Relaxed structures from a DFT study of Mn on Ba's site in BaTiO3 (P4mm)

They can include metastable forms and reference structures, such as a clean host or a free molecule. Learned potentials proposed many of the starting structures, and made any amorphous part.

A periodic cell (Ba11MnO36Ti12, net moment 3 μB), relaxed in HSE06 with forces of up to 0.14 eV/Å left:
60
Lattice="-3.972 -7.944 -4.1134 3.972 -7.944 4.1134 -7.944 3.972 4.1134" pbc="T T T"
Ti -5.884 -5.945 -2.187
O -1.93 -11.959 -1.968
O -3.944 -9.959 -1.961
O -1.925 -7.948 -1.965
O -7.991 -5.952 -1.974
O -3.921 -5.949 -1.967
O -5.978 -7.974 -1.944
Ba -0.016 -11.927 -0.017
Ba -3.969 -7.947 -0.039
Ba -7.976 -3.996 -0.017
Ba -3.959 -3.987 -0.012
Ba -0.014 -3.949 -0.011
O -1.984 -9.931 0.124
O -1.966 -5.957 0.132
O -5.96 -1.979 0.107
O -2.005 -2.009 0.14
O -2.023 -13.875 0.164
O -5.988 -9.949 0.211
O -9.878 -6.01 0.189
O -5.96 -5.985 0.156
Ti -6.018 -5.957 1.946
Ti -2.026 -5.988 1.934
Ti -9.98 -2.045 1.923
Ti -5.991 -2.011 1.919
Ti -1.951 -1.915 1.899
Ti -5.886 -9.864 2.005
Ti -1.975 -9.949 1.981
Ti -10.006 -5.881 1.953
Ti 1.914 -5.875 1.989
O -1.962 -12.023 2.147
O -4.057 -9.975 2.143
O 0.102 -9.902 2.123
O -5.992 -7.96 2.15
O -1.975 -7.848 2.143
O -7.887 -5.951 2.145
O -3.962 -5.952 2.102
O 0.057 -5.975 2.133
O -5.95 -3.962 2.087
O -1.958 -3.96 2.122
O -7.888 -1.997 2.124
O -3.993 -1.965 2.092
O -9.863 0.027 2.123
O -6.003 0.029 2.12
O -6.111 -11.921 2.293
O -7.947 -10.086 2.3
O 2.154 -7.943 2.269
Ba -3.948 -3.947 3.863
Ba -3.962 -7.926 4.086
Ba 0.05 -7.937 4.096
Ba -7.942 -3.973 4.095
Ba -0.01 -3.956 4.088
Ba -3.969 -0.018 4.081
O -5.909 -9.887 4.281
O -5.902 -5.929 4.277
O -2.003 -5.922 4.31
O -5.92 -2.006 4.3
Ti -6.012 -6.039 6.088
Ti -1.899 -6.034 6.102
O -3.955 -5.803 6.401
Mn -3.973 -3.975 6.859

A periodic cell (Ba11MnO36Ti12, charge -1), relaxed in HSE06 with forces of up to 0.15 eV/Å left:
60
Lattice="-3.972 -7.944 -4.1134 3.972 -7.944 4.1134 -7.944 3.972 4.1134" pbc="T T T"
Ti -5.975 -6.016 -2.196
O -1.986 -11.936 -1.977
O -3.962 -9.965 -1.961
O -5.965 -7.956 -1.961
O -1.951 -7.949 -1.971
O -7.899 -5.98 -1.969
O -3.942 -5.922 -1.961
O -1.96 -3.934 -1.997
Ba -0.04 -11.926 -0.005
Ba -4.013 -7.974 -0.032
Ba -7.94 -3.992 -0.002
Ba -3.997 -3.977 -0.043
O -9.886 -6.016 0.149
O -1.973 -5.98 0.119
O -5.957 -1.96 0.119
O -2.014 -2.019 0.115
O -2.046 -13.851 0.16
O -5.997 -9.978 0.239
O -1.992 -9.919 0.164
O -5.963 -5.984 0.151
Ti -6.036 -6.019 1.946
Ti -2.018 -5.984 1.908
Ti -10.019 -5.915 1.908
Ti -10.024 -2.053 1.907
Ti -6.016 -1.964 1.922
Ti -1.968 -1.931 1.865
Ti -6.038 -10.005 2.044
Ti -2.058 -9.952 1.966
O -1.96 -11.882 2.136
O -3.927 -9.909 2.141
O 0.064 -9.883 2.121
O -1.961 -7.917 2.133
O -7.926 -5.959 2.127
O -3.931 -5.978 2.082
O 0.037 -5.993 2.118
O -5.967 -3.956 2.081
O -1.948 -3.992 2.082
O -7.91 -1.984 2.109
O -3.942 -1.964 2.077
O -5.963 -0.003 2.132
O -5.87 -11.938 2.249
O -7.969 -9.937 2.24
O -5.969 -7.917 2.154
O 2.125 -7.933 2.201
Ba -3.987 -3.96 3.786
Ba -3.984 -7.923 4.088
Ba 0.01 -7.929 4.083
Ba -7.946 -3.98 4.071
Ba -0.033 -3.97 4.08
Ba -7.967 0.01 4.075
Ba -3.981 -0.034 4.08
O -5.916 -9.89 4.251
O -5.929 -5.927 4.27
O -1.999 -5.919 4.316
O -5.937 -1.999 4.283
Ti -6.002 -5.977 6.085
Ti -2.015 -5.936 6.12
Ti -6.003 -1.965 6.091
O -3.948 -5.883 6.326
Mn -3.833 -3.925 6.615

A periodic cell (Ba11MnO36Ti12, charge -1, net moment 4 μB), relaxed in HSE06 with forces of up to 0.13 eV/Å left:
60
Lattice="-3.972 -7.944 -4.1134 3.972 -7.944 4.1134 -7.944 3.972 4.1134" pbc="T T T"
Ti -5.971 -6.004 -2.192
O -1.973 -11.921 -2
O -3.94 -9.944 -1.965
O -5.956 -7.932 -1.965
O -1.959 -7.931 -1.979
O -7.919 -5.96 -1.993
O -3.937 -5.936 -1.98
O -1.964 -3.957 -2.017
Ba -3.997 -7.955 -0.035
Ba -7.961 -3.991 -0.042
Ba -3.984 -3.971 -0.028
O -2.005 -13.896 0.15
O -5.958 -9.938 0.134
O -1.973 -9.924 0.139
O -9.927 -5.973 0.14
O -1.972 -5.962 0.118
O -5.95 -5.949 0.138
O -5.941 -1.973 0.119
O -1.96 -1.978 0.132
Ti -2.042 -9.959 1.948
Ti -6.023 -5.992 1.945
Ti -2.021 -5.973 1.922
Ti -10.012 -5.916 1.914
Ti -10.026 -2.051 1.9
Ti -6.012 -1.998 1.927
Ti -1.984 -1.945 1.92
Ti -5.964 -9.932 1.992
O -1.948 -11.909 2.111
O -3.886 -9.929 2.125
O 0.058 -9.92 2.117
O -5.96 -7.856 2.134
O -1.952 -7.917 2.114
O 0.034 -5.972 2.122
O -7.928 -5.923 2.104
O -3.917 -5.941 2.105
O -1.946 -3.974 2.098
O -5.933 -3.932 2.111
O -7.905 -1.986 2.085
O -3.924 -1.969 2.092
O -5.954 0.001 2.129
O 2.051 -7.962 2.177
Ba -3.96 -3.947 3.971
Ba -7.977 -7.959 4.063
Ba -3.978 -7.933 4.076
Ba 0.017 -7.949 4.065
Ba -7.948 -3.971 4.076
Ba -0.025 -3.969 4.067
Ba -7.968 0.013 4.065
Ba -3.974 -0.018 4.075
O -5.955 -9.929 4.221
O -5.94 -5.933 4.246
O -1.984 -5.957 4.274
O -5.948 -1.991 4.254
Ti -6.017 -6.003 6.056
Ti -1.987 -5.98 6.075
Ti -5.995 -1.953 6.061
O -3.955 -5.921 6.279
O -2.053 -4.056 6.313
O -4.048 -2.069 6.313
Mn -3.987 -3.98 7.235

A periodic cell (Ba11MnO36Ti12, net moment 1 μB), relaxed in HSE06 with forces of up to 0.13 eV/Å left:
60
Lattice="-3.972 -7.944 -4.1134 3.972 -7.944 4.1134 -7.944 3.972 4.1134" pbc="T T T"
Ti -5.922 -6.016 -2.207
O -1.963 -11.947 -1.984
O -3.956 -9.961 -1.973
O -5.975 -7.936 -1.976
O -1.944 -7.944 -1.973
O -7.952 -5.945 -1.982
O -3.954 -5.92 -1.977
O -1.955 -3.935 -1.998
Ba -3.986 -7.946 -0.055
Ba -7.972 -3.982 -0.031
Ba -3.992 -3.973 -0.039
O -1.979 -5.97 0.128
O -5.958 -1.969 0.135
O -2.018 -2.021 0.12
O -2.036 -13.855 0.159
O -5.959 -9.939 0.208
O -1.995 -9.925 0.162
O -9.885 -6.009 0.155
O -5.964 -5.977 0.158
Ti -6.039 -5.972 1.942
Ti -2.035 -5.975 1.916
Ti -10.022 -5.897 1.902
Ti -10 -2.051 1.903
Ti -6.009 -2.001 1.927
Ti -1.975 -1.941 1.867
Ti -2.022 -9.957 1.951
Ti -5.94 -9.898 1.991
O -1.971 -11.887 2.132
O -3.976 -9.937 2.133
O 0.031 -9.904 2.106
O -5.969 -7.957 2.142
O -1.976 -7.938 2.122
O -7.913 -5.959 2.132
O -3.943 -5.975 2.098
O 0.035 -5.987 2.111
O -5.948 -3.966 2.094
O -1.955 -3.986 2.098
O -7.903 -1.982 2.12
O -3.945 -1.967 2.098
O -5.967 0.022 2.126
O -6.017 -11.911 2.244
O -7.927 -10.031 2.229
O 2.089 -7.941 2.239
Ba -3.955 -3.962 3.87
Ba -7.968 -7.973 4.078
Ba -3.966 -7.92 4.091
Ba 0.023 -7.948 4.069
Ba -7.942 -3.972 4.076
Ba -0.018 -3.971 4.075
Ba -7.964 0.027 4.066
Ba -3.979 -0.024 4.083
O -5.905 -9.879 4.267
O -5.934 -5.932 4.269
O -1.979 -5.939 4.294
O -5.934 -2.004 4.277
Ti -6.019 -6.01 6.072
Ti -1.933 -6.007 6.088
Ti -6.032 -1.934 6.077
O -3.951 -5.853 6.323
Mn -3.953 -3.974 6.795

A periodic cell (Ba11MnO36Ti12, net moment 5 μB), relaxed in HSE06 with forces of up to 0.10 eV/Å left:
60
Lattice="-3.972 -7.944 -4.1134 3.972 -7.944 4.1134 -7.944 3.972 4.1134" pbc="T T T"
Ti -5.923 -6.026 -2.204
O -1.96 -11.936 -2.005
O -3.948 -9.949 -1.967
O -5.967 -7.929 -1.969
O -1.954 -7.941 -1.967
O -7.951 -5.946 -2.004
O -3.957 -5.931 -1.972
O -1.963 -3.945 -2.009
Ba -7.972 -3.984 -0.054
Ba -3.987 -7.945 -0.037
Ba -3.987 -3.971 -0.036
O -1.982 -13.905 0.144
O -9.937 -5.953 0.14
O -1.978 -5.962 0.132
O -5.954 -1.978 0.136
O -1.969 -1.973 0.123
O -5.957 -9.931 0.173
O -1.987 -9.927 0.15
O -5.956 -5.964 0.153
Ti -2.014 -9.961 1.941
Ti -6.036 -5.959 1.944
Ti -2.041 -5.969 1.928
Ti -10.035 -5.9 1.909
Ti -10.007 -2.049 1.911
Ti -6.013 -2.007 1.931
Ti -1.996 -1.957 1.893
Ti -5.959 -9.91 1.96
O -1.969 -11.89 2.115
O -3.971 -9.941 2.122
O 0.036 -9.912 2.106
O -5.962 -7.957 2.13
O -1.975 -7.936 2.118
O -7.904 -5.951 2.111
O -3.93 -5.959 2.111
O 0.05 -5.976 2.106
O -5.935 -3.962 2.11
O -1.957 -3.97 2.101
O -7.905 -1.989 2.103
O -3.929 -1.972 2.096
O -5.961 0.023 2.115
O -6.018 -11.912 2.185
O -7.919 -10.006 2.184
O 2.079 -7.94 2.175
Ba -3.963 -3.961 3.991
Ba -7.968 -7.967 4.065
Ba -3.977 -7.941 4.077
Ba 0.018 -7.949 4.051
Ba -7.952 -3.972 4.086
Ba -0.007 -3.979 4.071
Ba -7.967 0.02 4.056
Ba -3.987 -0.003 4.071
O -5.943 -5.946 4.246
O -5.938 -1.99 4.248
O -5.956 -9.933 4.259
O -1.979 -5.948 4.262
Ti -5.997 -6.001 6.051
Ti -1.953 -5.998 6.058
Ti -6.014 -1.947 6.052
O -3.953 -5.885 6.28
Mn -3.977 -3.986 7.265

A periodic cell (Ba11MnO36Ti12, charge -1, net moment 4 μB), relaxed in HSE06 with forces of up to 0.15 eV/Å left:
60
Lattice="-3.972 -7.944 -4.1134 3.972 -7.944 4.1134 -7.944 3.972 4.1134" pbc="T T T"
Ti -5.9 -5.958 -2.19
O -1.958 -11.95 -1.969
O -3.956 -9.959 -1.964
O -1.929 -7.947 -1.963
O -7.997 -5.971 -1.975
O -3.934 -5.948 -1.965
O -1.939 -3.95 -1.992
O -5.991 -7.969 -1.946
Ba -0.03 -11.936 -0.024
Ba -3.971 -7.952 -0.045
Ba -7.982 -3.995 -0.029
Ba -3.977 -3.984 -0.034
O -1.992 -9.929 0.124
O -1.973 -5.955 0.131
O -5.97 -1.972 0.102
O -2.023 -2.023 0.141
O -2.051 -13.862 0.162
O -5.987 -9.94 0.198
O -9.873 -6.025 0.187
O -5.972 -5.993 0.16
Ti -6.019 -5.972 1.945
Ti -2.011 -5.987 1.93
Ti -9.997 -5.895 1.948
Ti -9.978 -2.045 1.917
Ti -5.995 -1.999 1.912
Ti -1.945 -1.925 1.894
Ti -5.909 -9.89 1.995
Ti -1.988 -9.937 1.98
O -4.062 -9.955 2.141
O 0.089 -9.911 2.121
O -5.993 -7.949 2.144
O -1.98 -7.85 2.136
O -7.906 -5.954 2.146
O -3.975 -5.954 2.093
O 0.039 -5.964 2.125
O -5.964 -3.959 2.086
O -1.963 -3.965 2.115
O -7.903 -1.991 2.122
O -4.001 -1.962 2.088
O -5.999 0.017 2.115
O -1.979 -12.015 2.152
O 2.083 -7.935 2.236
O -6.055 -11.923 2.265
O -7.956 -10.021 2.266
Ba -3.959 -3.951 3.852
Ba -3.969 -7.921 4.084
Ba 0.048 -7.937 4.079
Ba -7.944 -3.978 4.091
Ba -0.01 -3.956 4.095
Ba -7.958 0.029 4.089
Ba -3.98 -0.021 4.088
O -5.906 -9.872 4.278
O -5.919 -5.938 4.266
O -1.999 -5.928 4.295
O -5.938 -1.996 4.284
Ti -6.009 -6.018 6.08
Ti -1.931 -6.009 6.09
Ti -6.014 -1.925 6.09
O -3.961 -5.866 6.368
Mn -3.979 -3.974 6.746

A periodic cell (Ba11MnO36Ti12, charge -1, net moment 6 μB), relaxed in HSE06:
60
Lattice="-3.972 -7.944 -4.1134 3.972 -7.944 4.1134 -7.944 3.972 4.1134" pbc="T T T"
Ti -5.906 -5.964 -2.19
O -1.96 -11.938 -1.992
O -3.953 -9.95 -1.953
O -1.944 -7.946 -1.951
O -3.94 -5.961 -1.953
O -1.951 -3.967 -2.008
O -5.981 -7.97 -1.935
Ba -3.978 -7.952 -0.03
Ba -7.984 -3.995 -0.045
Ba -3.964 -3.977 -0.024
O -1.979 -13.928 0.143
O -1.984 -9.933 0.118
O -1.973 -5.947 0.136
O -5.962 -1.985 0.098
O -1.959 -1.964 0.13
O -5.979 -9.937 0.171
O -9.929 -5.961 0.168
O -5.959 -5.973 0.159
Ti -2.02 -5.976 1.944
Ti -9.99 -2.038 1.921
Ti -5.988 -2.007 1.92
Ti -1.964 -1.93 1.911
Ti -5.929 -9.913 1.97
Ti -1.987 -9.939 1.98
Ti -6.012 -5.968 1.953
Ti -10.01 -5.896 1.952
O -1.977 -12.029 2.125
O -4.067 -9.951 2.138
O 0.097 -9.919 2.121
O -5.984 -7.942 2.139
O -1.982 -7.851 2.132
O 0.046 -5.952 2.121
O -7.909 -5.943 2.121
O -3.964 -5.937 2.11
O -5.953 -3.952 2.101
O -1.968 -3.943 2.115
O -7.912 -1.998 2.096
O -3.983 -1.973 2.081
O -5.985 0.013 2.105
O -4.014 1.971 2.116
O -6.05 -11.926 2.193
O -7.955 -10.003 2.196
O 2.073 -7.938 2.164
Ba -3.964 -3.952 3.987
Ba -7.971 -7.96 4.07
Ba -3.983 -7.937 4.084
Ba 0.042 -7.936 4.069
Ba -7.949 -3.973 4.091
Ba 0.003 -3.966 4.084
Ba -7.958 0.025 4.068
Ba -3.985 -0.005 4.077
O -5.934 -5.946 4.244
O -5.972 -9.938 4.262
O -1.992 -5.936 4.265
O -5.945 -1.985 4.253
Ti -5.994 -5.998 6.061
Ti -1.955 -5.993 6.065
Ti -5.992 -1.943 6.065
O -3.957 -5.889 6.297
Mn -3.993 -3.979 7.27

A periodic cell (Ba11MnO36Ti12, charge +1, net moment 4 μB), relaxed in DD-RSH-CAM with forces of up to 0.14 eV/Å left:
60
Lattice="-3.972 -7.944 -4.1134 3.972 -7.944 4.1134 -7.944 3.972 4.1134" pbc="T T T"
Ti -5.859 -6.027 -2.196
O -1.948 -11.955 -1.971
O -3.951 -9.956 -1.972
O -5.973 -7.934 -1.97
O -1.943 -7.949 -1.978
O -7.982 -5.935 -1.973
O -3.956 -5.928 -1.974
O -1.945 -3.925 -1.985
Ba -0.014 -11.94 -0.014
Ba -3.97 -7.943 -0.047
Ba -7.951 -3.986 -0.029
Ba -3.983 -3.984 -0.029
O -2.012 -2.014 0.144
O -2.017 -13.86 0.179
O -5.964 -9.941 0.238
O -1.988 -9.922 0.183
O -9.888 -6.005 0.171
O -5.959 -5.979 0.174
O -1.974 -5.973 0.154
O -5.959 -1.968 0.155
Ti -6.032 -5.951 1.945
Ti -2.032 -5.991 1.929
Ti -10.011 -5.894 1.909
Ti -9.95 -2.065 1.913
Ti -5.986 -2.003 1.928
Ti -1.951 -1.949 1.883
Ti -1.984 -9.964 1.956
Ti -5.883 -9.855 2.008
Ti 1.907 -5.877 1.982
O -1.963 -11.874 2.141
O -3.988 -9.951 2.144
O 0.038 -9.888 2.124
O -1.979 -7.936 2.138
O -7.898 -5.958 2.136
O -3.935 -5.967 2.113
O 0.052 -5.994 2.129
O -5.944 -3.97 2.104
O -1.958 -3.977 2.107
O -7.918 -1.99 2.13
O -3.968 -1.968 2.105
O -5.987 0.026 2.132
O -5.979 -7.971 2.152
O -6.101 -11.917 2.291
O -7.925 -10.082 2.289
O 2.154 -7.939 2.278
Ba -3.943 -3.952 3.863
Ba -3.954 -7.92 4.095
Ba 0.037 -7.942 4.088
Ba -7.942 -3.971 4.084
Ba -0.01 -3.968 4.089
Ba -7.959 0.018 4.087
Ba -3.965 -0.021 4.082
O -5.901 -9.89 4.286
O -5.923 -5.927 4.302
O -1.991 -5.933 4.323
O -5.925 -2.005 4.311
Ti -6.021 -6.042 6.088
Ti -1.889 -6.033 6.105
O -3.97 -5.8 6.386
Mn -3.965 -3.973 6.838

A periodic cell (Ba11MnO36Ti12, charge -1), relaxed in DD-RSH-CAM with forces of up to 0.13 eV/Å left:
60
Lattice="-3.972 -7.944 -4.1134 3.972 -7.944 4.1134 -7.944 3.972 4.1134" pbc="T T T"
Ti -5.971 -6.018 -2.203
O -1.989 -11.932 -1.985
O -3.963 -9.961 -1.974
O -5.962 -7.961 -1.968
O -1.961 -7.951 -1.977
O -7.889 -5.991 -1.972
O -3.944 -5.928 -1.965
O -1.969 -3.94 -2.004
Ba -0.039 -11.922 -0.017
Ba -4.013 -7.974 -0.026
Ba -7.93 -3.993 -0.001
Ba -3.994 -3.979 -0.044
O -9.899 -6.004 0.146
O -1.979 -5.979 0.132
O -5.953 -1.963 0.133
O -2.007 -2.018 0.114
O -2.036 -13.856 0.159
O -1.996 -9.918 0.176
O -5.956 -5.986 0.168
O -5.984 -9.982 0.256
Ti -2.012 -5.978 1.911
Ti -10.017 -5.92 1.901
Ti -10.025 -2.051 1.903
Ti -6.01 -1.963 1.924
Ti -1.964 -1.933 1.858
Ti -2.05 -9.95 1.967
Ti -6.028 -6.014 1.953
O -1.966 -11.887 2.131
Ti -6.02 -10.01 2.051
O 0.051 -9.903 2.122
O -1.961 -7.912 2.131
O -7.924 -5.956 2.119
O -3.928 -5.967 2.104
O 0.025 -5.972 2.114
O -5.95 -3.954 2.098
O -1.961 -3.985 2.089
O -7.911 -1.989 2.101
O -3.938 -1.972 2.088
O -5.963 -0.012 2.138
O -5.829 -11.939 2.238
O -7.967 -9.936 2.183
O -3.92 -9.903 2.151
O -5.965 -7.909 2.162
O 2.041 -7.934 2.197
Ba -3.98 -3.957 3.812
Ba -3.983 -7.918 4.095
Ba 0.002 -7.928 4.08
Ba -7.952 -3.98 4.066
Ba -0.028 -3.966 4.075
Ba -7.967 0.006 4.063
Ba -3.978 -0.036 4.082
O -5.935 -9.904 4.251
O -5.94 -5.918 4.281
O -1.987 -5.911 4.326
O -5.944 -2.008 4.292
Ti -6.007 -5.962 6.089
Ti -2 -5.927 6.12
Ti -6.006 -1.978 6.092
O -3.949 -5.892 6.272
Mn -3.846 -3.93 6.634

A periodic cell (Ba11MnO36Ti12, charge -1, net moment 4 μB), relaxed in DD-RSH-CAM with forces of up to 0.19 eV/Å left:
60
Lattice="-3.972 -7.944 -4.1134 3.972 -7.944 4.1134 -7.944 3.972 4.1134" pbc="T T T"
Ti -5.96 -6.006 -2.193
O -1.977 -11.922 -1.999
O -3.935 -9.945 -1.967
O -5.963 -7.925 -1.961
O -1.961 -7.927 -1.993
O -7.919 -5.957 -1.99
O -3.933 -5.937 -1.988
O -1.966 -3.96 -2.025
Ba -7.971 -3.987 -0.052
Ba -3.99 -7.951 -0.041
Ba -3.973 -3.973 -0.029
O -5.955 -9.936 0.119
O -1.963 -9.927 0.145
O -9.932 -5.975 0.149
O -1.97 -5.961 0.126
O -5.951 -5.935 0.143
O -5.936 -1.978 0.13
O -2.005 -13.902 0.159
O -1.956 -1.972 0.152
Ti -2.033 -9.96 1.944
Ti -6.023 -5.985 1.942
Ti -2.016 -5.974 1.919
Ti -10.015 -5.913 1.913
Ti -10.025 -2.049 1.894
Ti -6.013 -1.998 1.925
Ti -1.985 -1.944 1.936
Ti -5.965 -9.928 1.991
O -1.948 -11.91 2.11
O -3.867 -9.932 2.122
O 0.061 -9.925 2.116
O -1.947 -7.92 2.108
O -5.955 -7.834 2.13
O 0.034 -5.969 2.119
O -7.923 -5.915 2.1
O -3.912 -5.935 2.102
O -1.945 -3.973 2.101
O -5.935 -3.927 2.108
O -7.904 -1.984 2.077
O -3.922 -1.968 2.096
O -5.955 0.002 2.13
O 2.045 -7.967 2.17
Ba -3.966 -3.955 3.978
Ba -7.982 -7.964 4.053
Ba 0.018 -7.951 4.062
Ba -3.97 -7.93 4.061
Ba -7.955 -3.967 4.065
Ba -0.018 -3.966 4.068
Ba -7.976 0.016 4.058
Ba -3.974 -0.016 4.08
O -5.962 -9.932 4.221
O -1.979 -5.958 4.281
O -5.949 -5.937 4.259
O -5.955 -1.989 4.264
Ti -6.015 -6.004 6.055
Ti -1.983 -5.98 6.071
Ti -5.99 -1.949 6.059
O -3.957 -5.926 6.274
O -2.075 -4.068 6.312
O -4.064 -2.091 6.312
Mn -4.011 -4.004 7.276

A periodic cell (Ba11MnO36Ti12, net moment 3 μB), relaxed in DD-RSH-CAM with forces of up to 0.16 eV/Å left:
60
Lattice="-3.972 -7.944 -4.1134 3.972 -7.944 4.1134 -7.944 3.972 4.1134" pbc="T T T"
Ti -5.866 -5.967 -2.199
O -1.937 -11.96 -1.966
O -3.948 -9.954 -1.963
O -5.978 -7.966 -1.952
O -1.929 -7.943 -1.965
O -7.996 -5.964 -1.976
O -3.924 -5.957 -1.971
Ba -0.022 -11.922 -0.012
Ba -3.971 -7.954 -0.044
Ba -7.968 -4.004 -0.027
Ba -3.974 -3.987 -0.031
O -1.987 -9.929 0.112
O -1.971 -5.95 0.137
O -5.962 -1.977 0.113
O -2.002 -2.006 0.142
O -2.019 -13.886 0.158
O -5.994 -9.943 0.23
O -9.876 -6.012 0.205
O -5.959 -5.993 0.18
Ti -2.027 -5.985 1.927
Ti -9.959 -2.054 1.918
Ti -5.988 -2.009 1.909
Ti -1.944 -1.928 1.89
Ti -5.89 -9.857 2.012
Ti -1.98 -9.943 1.979
Ti -6.019 -5.957 1.951
Ti -9.999 -5.885 1.967
Ti 1.911 -5.873 1.993
O -1.969 -12.045 2.141
O -4.069 -9.973 2.149
O 0.116 -9.899 2.123
O -1.977 -7.833 2.139
O 0.054 -5.967 2.129
O -7.889 -5.947 2.148
O -3.958 -5.945 2.104
O -5.953 -3.955 2.091
O -1.96 -3.949 2.115
O -7.897 -1.999 2.12
O -3.993 -1.961 2.086
O -9.865 0.031 2.121
O -6 0.022 2.118
O -5.992 -7.957 2.16
O -6.111 -11.919 2.296
O -7.947 -10.086 2.302
O 2.156 -7.943 2.265
Ba -3.949 -3.943 3.861
Ba -3.958 -7.926 4.083
Ba 0.047 -7.938 4.082
Ba -7.941 -3.978 4.095
Ba -0.007 -3.952 4.093
Ba -7.95 0.028 4.096
Ba -3.967 -0.015 4.082
O -5.911 -9.889 4.286
O -5.895 -5.933 4.286
O -2.003 -5.92 4.331
O -5.922 -2.001 4.314
Ti -6.009 -6.042 6.087
Ti -1.9 -6.034 6.11
O -3.955 -5.806 6.403
Mn -3.971 -3.977 6.838

A periodic cell (Ba11MnO36Ti12, net moment 1 μB), relaxed in DD-RSH-CAM with forces of up to 0.12 eV/Å left:
60
Lattice="-3.972 -7.944 -4.1134 3.972 -7.944 4.1134 -7.944 3.972 4.1134" pbc="T T T"
Ti -5.922 -6.02 -2.21
O -1.963 -11.948 -1.994
O -3.951 -9.953 -1.974
O -5.975 -7.933 -1.972
O -1.955 -7.944 -1.979
O -7.953 -5.949 -1.991
O -3.958 -5.927 -1.978
O -1.963 -3.937 -2.003
Ba -3.99 -7.944 -0.042
Ba -7.97 -3.986 -0.048
Ba -3.99 -3.976 -0.035
O -9.916 -5.978 0.15
O -1.984 -5.968 0.137
O -5.955 -1.978 0.145
O -1.994 -1.999 0.126
O -2.01 -13.876 0.156
O -5.954 -9.932 0.204
O -1.995 -9.925 0.166
O -5.958 -5.97 0.168
Ti -2.013 -9.956 1.946
Ti -6.031 -5.965 1.947
Ti -2.032 -5.971 1.92
Ti -10.028 -5.902 1.902
Ti -10.006 -2.048 1.907
Ti -6.009 -2.002 1.929
Ti -1.984 -1.946 1.878
Ti -5.942 -9.905 1.978
O -1.971 -11.886 2.12
O -3.965 -9.935 2.131
O 0.036 -9.912 2.106
O -5.965 -7.955 2.137
O -1.973 -7.934 2.119
O -7.901 -5.953 2.115
O -3.928 -5.963 2.107
O 0.047 -5.98 2.108
O -5.941 -3.961 2.102
O -1.958 -3.979 2.097
O -7.899 -1.988 2.108
O -3.935 -1.971 2.097
O -5.964 0.025 2.12
O -6.017 -11.905 2.206
O -7.912 -10.02 2.19
O 2.066 -7.942 2.191
Ba -3.962 -3.957 3.932
Ba -7.97 -7.965 4.068
Ba -3.97 -7.93 4.081
Ba 0.021 -7.949 4.058
Ba -7.955 -3.973 4.075
Ba -0.018 -3.973 4.071
Ba -7.968 0.016 4.061
Ba -3.986 -0.015 4.074
O -5.93 -9.904 4.271
O -5.942 -5.94 4.265
O -1.979 -5.941 4.29
O -5.937 -1.999 4.272
Ti -6.007 -6.004 6.059
Ti -1.94 -6.002 6.072
Ti -6.017 -1.945 6.062
O -3.95 -5.876 6.286
Mn -3.975 -3.988 7.039

A periodic cell (Ba11MnO36Ti12, net moment 5 μB), relaxed in DD-RSH-CAM:
60
Lattice="-3.972 -7.944 -4.1134 3.972 -7.944 4.1134 -7.944 3.972 4.1134" pbc="T T T"
Ti -5.923 -6.028 -2.206
O -1.964 -11.937 -2.007
O -3.945 -9.946 -1.969
O -5.966 -7.927 -1.97
O -1.958 -7.941 -1.969
O -7.951 -5.948 -2.003
O -3.958 -5.934 -1.975
O -1.968 -3.945 -2.013
Ba -7.969 -3.985 -0.056
Ba -3.991 -7.946 -0.034
Ba -3.99 -3.971 -0.041
O -9.938 -5.952 0.147
O -1.982 -5.965 0.138
O -5.953 -1.979 0.144
O -1.968 -1.972 0.125
O -1.981 -13.906 0.151
O -5.955 -9.93 0.187
O -1.991 -9.926 0.161
O -5.954 -5.965 0.164
Ti -2.015 -9.961 1.942
Ti -6.036 -5.96 1.946
Ti -2.04 -5.97 1.925
Ti -10.037 -5.9 1.907
Ti -10.011 -2.05 1.911
Ti -6.015 -2.007 1.93
Ti -1.997 -1.957 1.886
Ti -5.96 -9.912 1.963
O -1.97 -11.888 2.111
O -3.967 -9.94 2.125
O 0.038 -9.911 2.104
O -5.961 -7.954 2.131
O -1.974 -7.933 2.116
O -3.923 -5.958 2.108
O 0.055 -5.977 2.105
O -7.898 -5.949 2.108
O -5.933 -3.959 2.107
O -1.957 -3.967 2.094
O -7.901 -1.99 2.101
O -3.921 -1.973 2.092
O -5.961 0.024 2.115
O -6.018 -11.911 2.184
O -7.916 -10.003 2.182
O 2.079 -7.939 2.169
Ba -3.963 -3.962 3.984
Ba -7.971 -7.963 4.06
Ba 0.017 -7.951 4.05
Ba -3.976 -7.94 4.077
Ba -7.951 -3.974 4.081
Ba -0.011 -3.979 4.067
Ba -7.971 0.018 4.053
Ba -3.988 -0.005 4.07
O -5.959 -9.934 4.267
O -5.943 -5.947 4.254
O -1.978 -5.948 4.272
O -5.937 -1.99 4.255
Ti -5.997 -6.001 6.048
Ti -6.012 -1.946 6.048
Ti -1.953 -5.999 6.057
O -3.953 -5.887 6.276
Mn -3.978 -3.987 7.268
